Calculated properties

formula	space group	system	functional	average volume per atom [Å³/atom]	lab value
monoclinic Fe1 P1 Se1	P2<sub>1</sub>/c	-	r2SCAN meta-GGA	14.4	-
Ce2CuRuSi2	P-4m2	-1.5% biaxial strain in the (001) plane	SevenNet-l3i5 (machine-learned potential)	19.0	-
tetragonal Ni8 Zn1	I4/mmm	-1% uniaxial strain along [110]	GGA-PBEsol	10.6	-
YIr2Si2	P4/nmm	+2.4% uniaxial strain along [001]	r2SCAN meta-GGA	16.7	unstrained YIr2Si2 (P4/nmm): volume = 16.12 Å³/atom (293 K, diffraction)
Ba6Pd5O15	R32	-	SevenNet-0 (machine-learned potential)	16.2	-
tetragonal Al5 Co4 Ni1	P4/mmm	-	r2SCAN meta-GGA	11.4	-
hexagonal Br3 Rb1 Ti1	P6<sub>3</sub>/mmc	-	SevenNet-0 (machine-learned potential)	30.9	-
rhombohedral Bi1 In1 Se2	R3m	+0.5% uniaxial strain along [1-100]	DFT-LDA	27.5	-